We ran PET-MAD-S 1.6 (machine-learned potential) on Zn2STe (P3m1) (at 1 GPa) and found that its lowest zone-center optical phonon frequency (negative if imaginary) is 56.34 cm⁻¹.
When Sn2Y (No. 227) is calculated with MACE-MPA-0 (machine-learned potential), the lowest zone-center optical phonon frequency (negative if imaginary) is -64.51 cm⁻¹.
When rutile (TiO2) is calculated with DFT-LDA, the lowest zone-center optical phonon frequency (negative if imaginary) is 110.5 cm⁻¹, the average high-frequency dielectric constant is 8.026 and the long-wavelength refractive index n∞ averaged over polarisation directions is 2.833. When it is measured, the electronic permittivity is 6.34 (average over crystal directions) and the refractive index is 2.75 (rutile, at 589 nm).
When B2 AlNi (No. 221) (+1% biaxial strain in the (001) plane) is calculated with r²SCAN, the lowest zone-center optical phonon frequency (negative if imaginary) is 303.4 cm⁻¹.
We ran CHGNet 0.3.0 (machine-learned potential) on AuCa2As (No. 225) (+3% biaxial strain in the (110) plane, other dimensions held) and found that its lowest zone-center optical phonon frequency (negative if imaginary) is -28.07 cm⁻¹.
We ran DFT-LDA on ordered Sn0.25Ge0.375Si0.375 (No. 156) (at 8 GPa) and found that its lowest zone-center optical phonon frequency (negative if imaginary) is 33.05 cm⁻¹.
We ran GFN1-xTB (tight binding) on GaIn3N3As (No. 156) (+1% biaxial strain in the (11-20) plane) and found that its lowest zone-center optical phonon frequency (negative if imaginary) is 24.30 cm⁻¹.
We ran GGA-PBE on δ-SnAu (+3% shear strain between [0001] and [11-20]) (remark: doubtful: the differences between the cells may be largely numerical noise or rounding) and found that its lowest zone-center optical phonon frequency (negative if imaginary) is 54.01 cm⁻¹.
When hexagonal WN (No. 187) (-1% uniaxial strain along [1-100]) is calculated with GGA-PBEsol, the lowest zone-center optical phonon frequency (negative if imaginary) is 478.1 cm⁻¹.
We ran GGA-PBEsol on 3C-SiC (F-43m) (-1% biaxial strain in the (111) plane) and found that its lowest zone-center optical phonon frequency (negative if imaginary) is 794.1 cm⁻¹.
We ran PW91 on Sn3MoS8 (No. 166) and found that its lowest zone-center optical phonon frequency (negative if imaginary) is -69.63 cm⁻¹.
We ran GGA-PBE on SnSiO4 (Cmmm) (+2.4% biaxial strain in the (001) plane, other dimensions held) and found that its lowest zone-center optical phonon frequency (negative if imaginary) is 160.1 cm⁻¹.
We ran MACE-MPA-0 (machine-learned potential) on Ta4NBr (No. 99) and found that its lowest zone-center optical phonon frequency (negative if imaginary) is 31.59 cm⁻¹.
When MgIn3 (Pm-3m) is calculated with PET-OMAD-S (machine-learned potential), the lowest zone-center optical phonon frequency (negative if imaginary) is 63.54 cm⁻¹.
We ran r²SCAN on Cs2SiF6 (Fm-3m) and found that its lowest zone-center optical phonon frequency (negative if imaginary) is 65.89 cm⁻¹, its average high-frequency dielectric constant is 1.967, its long-wavelength refractive index n∞ averaged over polarisation directions is 1.402 and its birefringence (ne − no) is 0.000. Experiment gives Cs2SiF6 (Fm-3m) a refractive index of 1.3847 (at 589 nm).
When BAl2AsSb2 (No. 8) is calculated with GGA-PBEsol, the lowest zone-center optical phonon frequency (negative if imaginary) is 67.07 cm⁻¹.